First-principles data

| Formula | Symmetry | Case | experiment | Method | Volume [Å³/atom] |
|---|---|---|---|---|---|
| chalcopyrite CuGaSe₂ | - | - | volume = 21.76 Å³/atom (293 K, diffraction) | PET-MAD-S 1.6 (machine-learned potential) | 21.9 |
| ZrMoCN | R3m | - | - | PET-MAD-S 1.6 (machine-learned potential) | 11.3 |
| AgCuLiTe₂ | C2/m, #12 | - | - | DFT (PBEsol) | 25.4 |
| ordered Ga₀.₅Al₀.₅N | P3m1, #156 | P3m1-ordered, unlike-pair fraction 12% | - | DFT (PBE) | 11.2 |